DFT results

compound	symmetry	system	experiment	functional	remark	result
HgPbSTe	P3m1	-	-	PBEsol	-	density 7.205 g/cm³; mean distance to the nearest neighbour 2.715 Å; lattice constant a 4.800 Å; lattice constant c 6.553 Å; mean distance from the Pb site to its 4 nearest neighbours 2.859 Å
Hf2ZrSiO8	I-4m2	-	-	PBEsol	doubtful	longest distance from O to its first shell of neighbours 2.054 Å
Nb2RhGa	Pmmm	-	-	PBEsol	-	volume 15 Å³/atom
LiAg	P3m1	+1% uniaxial strain along [11-20]	unstrained LiAg (CsCl type, Pm-3m): density 5.99 g/cm³	PBE	-	lattice constant a 2.913 Å; lattice constant c 9.455 Å; density 5.425 g/cm³; mean distance to the nearest neighbour 2.770 Å; shortest distance from Ag to its first shell of neighbours 2.769 Å; longest distance from Ag to its first shell of neighbours 2.994 Å
La3TiAl2O9	P4/mmm	-	-	vdW-DF-C09	-	volume 11 Å³/atom
Cs4HfTiCl12	R-3m	-	-	PBE	doubtful	hole mass (harmonic mean over directions) 2.849 m_e
Pb2SnSe3	P-3m1	at 1 GPa	Pb2SnSe3 (alloy, Fm-3m): band gap 0.1 eV (film, doped, 2 K, infrared Landau-level magneto-spectroscopy)	PBE	doubtful: the gap is so narrow that the bands may be crossed or inverted	theoretical band gap 0.0 eV
NbTiN2	P4/mmm	+2% biaxial strain in the (100) plane	-	PBEsol	-	density of states within about 0.2 eV of the Fermi level 0.458 states/eV per atom; mean Fermi velocity 7.793 10⁵ m/s; energy relative to the unstrained cell 13.74 meV/atom; mean in-plane stress, positive in tension 11.59 GPa
Al2TeSe	R3m	-	-	HSE06@PBE	-	theoretical band gap 1.4 eV
GeMgO2	P21/m	on the lattice of SnMgO2	-	PBEsol	-	hole mass (harmonic mean over directions) 1.069 m_e
Hf2ZrGeO8	Cm	on the lattice of Hf2TiGeO8	-	r2SCAN	-	mean electron effective mass 0.91 m_e
AlB2-type ScB2	P6/mmm	at 6 GPa	ScB2 (P6/mmm) at ambient pressure: band gap 0 eV (a metal, no gap)	PBE	-	theoretical band gap 0.0 eV
NiCr3C4	Pmmm	-	-	PBE	-	density of states within about 0.2 eV of the Fermi level 0.588 states/eV per atom; spin polarisation near the Fermi level 3.90 %; largest spin moment on one atom 1.301 μB
Ba2SnTiO6	P4/mmm	-1.6% biaxial strain in the (001) plane	-	PBE	-	lattice constant a 5.710 Å; lattice constant c 4.174 Å; density 6.554 g/cm³; mean distance to the nearest neighbour 2.177 Å; shortest distance from Sn to its first shell of neighbours 2.075 Å; longest distance from Sn to its first shell of neighbours 2.087 Å
lanthanum yttrium oxide (LaYO3)	P3m1	-	-	HSE06	-	theoretical band gap 5.5 eV
Ta4WTi2C7	Cm	-2.4% biaxial strain in the (001) plane	-	r2SCAN	-	volume 10 Å³/atom
W2Hf3C5	I-4m2	-	-	SCAN	doubtful: the average over energy may be far from the value at the Fermi level itself, and can even change the other way	density of states within about 0.2 eV of the Fermi level 0.303 states/eV per atom
HfZrS4	I-4m2	-	-	LAK	-	volume 25 Å³/atom
inverse spinel magnesium orthostannate	Imma	-	-	LDA	-	volume 11 Å³/atom
ZrAg	R-3m	-	ZrAg (P4/nmm): volume 19.85 Å³/atom (diffraction)	rVV10	-	volume 21 Å³/atom
Eu2Ru5Ga9	I4/mmm	-	-	PBE+U	-	volume 17 Å³/atom
Pb2SeTe	P3m1	-	PbSe0.5Te0.5 (alloy, Fm-3m): band gap 0.3 eV (300 K, optical gap)	PBEsol0	-	theoretical smallest direct gap 1.964 eV
wurtzite GaSb	P63mc	-	GaSb (F-43m): Young's modulus 85 GPa (polycrystal, 298 K); GaSb (phase not stated): shear modulus 34.2 GPa (isotropic average)	PBEsol	-	shear modulus (Hill average) 30.16 GPa; Young's modulus (Hill average) 75.72 GPa; elastic constant C11 97.58 GPa; elastic constant C12 34.99 GPa; elastic constant C13 21.81 GPa; elastic constant C33 112.0 GPa
ThTc2Si2	I4/mmm	-0.8% biaxial strain in the (001) plane	-	PBEsol	-	volume 17 Å³/atom
α-cristobalite silicon dioxide	-	+2% biaxial strain in the (100) plane, other dimensions held	unstrained SiO2 (phase not stated): band gap 9.0 eV (indirect)	PW91	-	theoretical band gap 5.6 eV
hafnium ditelluride (HfTe2)	P-3m1	-	-	rSCAN	-	density of states within about 0.2 eV of the Fermi level 0.232 states/eV per atom; mean Fermi velocity 4.765 10⁵ m/s
RuCoVSi6	I4mm	-	-	PBE	-	formation energy -0.3 eV/atom
cubic aluminium phosphide	-	+3% biaxial strain in the (111) plane, other dimensions held	unstrained AlP (F-43m): electronic permittivity 7.54, refractive index 2.95 (at the band-gap energy)	PBE	-	mean electronic relative permittivity 8.281; long-wavelength refractive index (mean over directions) 2.878; birefringence (extraordinary less ordinary index) -0.040
BePtSe3	Cmcm	at 4 GPa	-	r2SCAN+rVV10	-	density of states within about 0.2 eV of the Fermi level 0.184 states/eV per atom
HfVMn	Imma	-	-	MACE-MPA-0 (machine-learned potential)	-	formation energy -0.3 eV/atom
InLiS	P4/mmm	-	-	MACE-MPA-0 (machine-learned potential)	-	volume 23 Å³/atom
fcc nickel	-	-	shear modulus 80 GPa, Young's modulus 214 GPa (fcc), C11 250 GPa (single crystal, 298 K, demagnetised), C12 154.9 GPa (fcc, 298 K), C44 118.5 GPa (single crystal, 298 K, demagnetised), Poisson's ratio 0.31 (fcc, 298 K)	PET-OMat-S (machine-learned potential)	-	shear modulus (Hill average) 93.11 GPa; Young's modulus (Hill average) 242.9 GPa; elastic constant C11 283.6 GPa; elastic constant C12 168.2 GPa; elastic constant C44 128.3 GPa; Poisson's ratio (Hill average) 0.304